Formula  Symmetry  Case  measured  Functional  Remark  Result
PtTe  #166  Mo at the Pt position, 1 in 14  -  r2SCAN-L  doubtful: it includes the strain energy of another functional's geometry  substitution energy E_sub 1.29 eV
Au7AgIn6Sn2  #25  Zn at the Sn position (next to 2 Ag and 5 Au), 1 in 4  -  GGA-PBEsol  -  substitution energy E_sub 0.12 eV
IrRh4  #87  -  -  PET-OMAD-S (machine-learned potential)  -  volume 13.6 Å3/atom
Nb4Ir3Rh  #47  neutral vacancy on the Ir sublattice (next to 4 Ir and 8 Nb), 32-atom cell  -  r2SCAN meta-GGA  -  density of states N(E) averaged over approximately EF ± 0.4 eV 0.806 states/eV per atom
BaCuZn2  #166  neutral interstitial C atom, 32-atom cell, from the pure elements  -  BEEF-vdW  doubtful: it includes the strain energy of another functional's geometry  defect formation enthalpy ΔHf 2.04 eV
Sc2Se3  #11  -  Sc2Se3 (Fddd): band gap 2.13 eV  HSE06 hybrid DFT  -  theoretical band gap Eg 1.87 eV
WAu2  #63  -  -  MACE-MPA-0 (machine-learned potential)  -  volume 16.7 Å3/atom
chalcopyrite CuGaSe2  I-42d  (110) surface, 7.9 Å film  bulk CuGaSe2 (chalcopyrite, I-42d): band gap 1.7 eV  HSEsol  -  theoretical lowest direct bandgap 2.076 eV
NiAs-type TiSe  -  Cr at the Ti position, 1 in 18  -  r2SCAN meta-GGA  -  spin polarization near EF 2.69 %; max. atomic spin moment ms 3.789 μ_B
Au3Ge2  P-1  (100) surface, 9.8 Å film  -  HSE06 hybrid DFT  doubtful: it includes the strain energy of another functional's geometry  surface energy σ 0.61 J/m²
Li2CaPbCl6  R3  neutral Ca-on-Li antisite (site 2 of 2), 30-atom cell  -  HSE06 hybrid DFT  -  avg. 1NN radial relaxation around the defect (+ outward, − inward) 0.068 Å; largest displacement magnitude among host-lattice atoms 0.968 Å
ScHfZnIn  P4mm  (110) surface, 6.7 Å film  -  optB88-vdW  doubtful: it includes the strain energy of another functional's geometry  surface energy σ 1.48 J/m²
CsPbCO3F  #187  Sn at the Pb position, 1 in 6  undoped CsPbCO3F (P-6m2): band gap 4.1 eV (experimental value quoted from Tran et al. 2014)  vdW-DF2  doubtful: the cell's symmetry or starting geometry may have kept it from a lower structure  theoretical max. energy gap near EF 3.163 eV; theoretical ε(lowest unoccupied) − ε(highest occupied) 3.163 eV
CdO  #186  neutral native O interstitial, 32-atom cell, O-rich  -  GGA-PBEsol  -  defect formation enthalpy ΔHf 1.41 eV
Sc3Cu4Ge4  #71  Li at the Cu position, 12.5% Li  -  HSE06 hybrid DFT  -  density of states N(E) averaged over approximately EF ± 0.4 eV 0.187 states/eV per atom
EuGe2-type BaSi2  -  -  -  r2SCAN+rVV10  -  density of states N(E) averaged over approximately EF ± 0.4 eV 0.292 states/eV per atom
BaSr15  #123  neutral native Ba interstitial, 32-atom cell  -  GGA-PBEsol  -  density of states N(E) averaged over approximately EF ± 0.4 eV 1.337 states/eV per atom
Rb5CoTeO2  #123  -  -  r2SCAN meta-GGA  -  lattice parameter a 5.682 Å; lattice parameter c 9.175 Å
BaSrF2  #166  -  -  DFT-LDA  doubtful: it includes the strain energy of another functional's geometry  E_f -3.02 eV atom⁻¹
CdZn2S2Te  Imm2  -  -  DD-RSH-CAM  -  theoretical max. energy gap near EF 1.843 eV; theoretical ε(lowest unoccupied) − ε(highest occupied) 1.843 eV
RbKAg2Te2  #164  Mn at the Ag position, 1 in 8  -  GGA-PBEsol  doubtful: the moment doesn't fit the electron count, so bands are partly filled on this k-mesh  total magnetic moment per cell 4.245 μ_B; max. atomic spin moment ms 3.849 μ_B
SrPbZr3O8  #8  -  -  HSE06 hybrid DFT  -  E_f -3.08 eV atom⁻¹
Hf2MoWO10  Pm  -  -  PBE0  doubtful: it includes the strain energy of another functional's geometry  formation energy referenced to the Pm phases of HfWO5 and HfMoO5 1.936 meV/atom
MnCo3Ga4  #123  (110) facet, 3.9 Å film  -  PBEsol+SOC  -  surface energy σ 1.83 J/m²